Computed values

Compound; Space group; Theory; Bulk modulus [GPa]; measured
HgLaScCd; F-43m; HSE03; 61; -
low cristobalite (silicon(IV) oxide); -; DFT-r2SCAN; 14; bulk modulus = 16.4 GPa (Hill average of Brillouin-scattering elastic constants)
ordered Ga0.5In0.5S0.5Se0.5; R3m; DFT-PBEsol; 52; -
VNb2C2; R-3m; MACE-MPA-0 (machine-learned potential); 281; -
AuInTe4; C2/m; PET-OMat-S (machine-learned potential); 21; -
Sn2Si5C; Cmm2; PET-MAD-S 1.6 (machine-learned potential); 88; -
SrBi2ZrO6; R3; DFT-PBEsol; 88; -
BaSrBi2O2S3; Cm; DFT-PBEsol; 48; -
Y3AlO; Pm-3m; WC; 88; -
MnSn4; Fmmm; PET-OMat-S (machine-learned potential); 28; -
ordered Zr0.25Ti0.75S2; P1; GFN1-xTB (tight binding); 53; -
SrZnAs; C2/m; DFT-PBEsol; 50; -
LuScV2O8; I-4m2; PET-OMAD-S+D3(BJ) (machine-learned potential); 156; -
HfPdCuGa; F-43m; DFT-PBEsol; 161; -
Au4AgSn3; Pmm2; PET-OMat-S (machine-learned potential); 75; -
GaAl2BSb4; Pm; PET-OMAD-S (machine-learned potential); 58; -
Co2IrAl3; P4/mmm; DFT-HSE06; 181; -
CaLa2ZrO6; R3; DFT-PBEsol; 112; -
Sc6Al2O; Fm-3m; HSE03; 83; -
ordered Cd0.75Hg0.25Se0.25S0.5Te0.25; Cm; PET-MAD-S 1.6 (machine-learned potential); 48; -
TiNb5; C2/m; PET-MAD-S 1.6 (machine-learned potential); 119; -
Ba2YAuO6; Fm-3m; PET-MAD-S 1.6+D3(BJ) (machine-learned potential); 135; -
InAl2As2Bi; P3m1; DFT-PBEsol; 55; -
KRbLaYS4; P2/m; MACE-MPA-0 (machine-learned potential); 37; -
BaAs2P; C2/m; DFT-PBEsol; 43; -
ordered W0.75Mo0.25N; P-6m2; DFT-PBEsol; 395; -
Sr2Zn3Ge; Pmm2; PET-OMat-S (machine-learned potential); 37; -
Pb2HgSn3Se6; C2/m; MACE-MPA-0 (machine-learned potential); 25; -
IrCuGaAl; Cmme; PET-OMat-S (machine-learned potential); 169; -
GeHfO3; R3m; DFT-PBEsol; 129; -
Ir3Mg; Cmmm; PET-MAD-S 1.6 (machine-learned potential); 238; -
LiAg2BiCl6; R3; DFT-PBEsol; 33; -